First-principles data

At the PBE+U level, MgCr7O12 in Im-3 shows a V/N of 10.3 Å3/atom.
At the PET-OMAD-S (machine-learned potential) level, hexagonal GaN₄Sc₃ in P6̄m2, #187 shows a V/N of 12.6 Å3/atom.
According to r2SCAN meta-GGA, SnSi3 in P-4m2 (+3% biaxial strain in the (001) plane) has a V/N of 24.2 Å3/atom.
At the DFT (PBE) level, empressite (AgTe) shows a V/N of 27.3 Å3/atom. When it is measured, the volume is 25.74 Å³/atom (diffraction).
According to DFT (PBEsol), NbWAl in P-6m2 has a V/N of 16.4 Å3/atom.
At the DFT (PBEsol) level, monoclinic Ir₂PtSi₄Ti in Pm, #6 shows a V/N of 14.9 Å3/atom.
At the MACE-MPA-0 (machine-learned potential) level, monoclinic BeCu₃O₄ in Cm, #8 shows a V/N of 10.2 Å3/atom.
At the DFT (PBEsol) level, tetragonal O₃PbSn in P4mm, #99 shows a V/N of 13.8 Å3/atom. Experiment gives O3PbSn (Fd-3m) a volume of 15.39 Å³/atom (diffraction).
At the MACE-MPA-0 (machine-learned potential) level, MnFeNi6 in Fm-3m (-0.75% biaxial strain in the (001) plane) shows a V/N of 11.2 Å3/atom.
At the PET-OMat-S (machine-learned potential) level, trigonal Pb₂Se₃Sn in P3̄m1, #164 shows a V/N of 29.3 Å3/atom.
At the SevenNet-0 (machine-learned potential) level, monoclinic CoPdPt₂Si₄ in Pm, #6 shows a V/N of 14.4 Å3/atom.
According to rigid-ion Morse (force field), cubic BaO₆SrZr₂ in Fm3̄m, #225 has a V/N of 14.6 Å3/atom.